VMo2NbO8 [Pmmm], at 12 GPa | r2SCAN (remark: doubtful) | longest distance from V to its first shell of neighbours: 1.949 Å | change in volume: -4.040 %
ordered Sn0.5Si0.5O2 [#65], +1% biaxial strain in the (001) plane | PBE+D3 | volume: 10.3 Å³ per atom
WMoN2 [Pmm2], +1.5% uniaxial strain along [100] | PBEsol+SOC | density of states within about 0.2 eV of the Fermi level: 0.539 states/eV per atom | mean Fermi velocity: 5.099 10⁵ m/s
Hf6O [P-31m] | WC | formation energy: -0.85 eV per atom
Ta5TiC6 [C2/m], -1.5% biaxial strain in the (001) plane | PET-MAD-S 1.6 (machine-learned potential) | energy relative to the unstrained cell: 6.390 meV/atom | mean in-plane stress, positive in tension: -6.234 GPa
ordered Si0.5Ge0.5 [#166] | GFN1-xTB (tight binding) | bulk modulus: 78 GPa
NiAs-type molybdenum mononitride, -1.5% uniaxial strain along [0001] | PBE | volume: 10.0 Å³ per atom [lab value: unstrained MoN (P63mc): volume 10.01 Å³/atom (diffraction)]
ordered Hf0.8Zr0.2Se2 [#164], +2.4% biaxial strain in the (0001) plane | PBE+D3(BJ) (remark: doubtful: the gap is so narrow that the bands may be inverted) | mean electron effective mass: 0.56 electron masses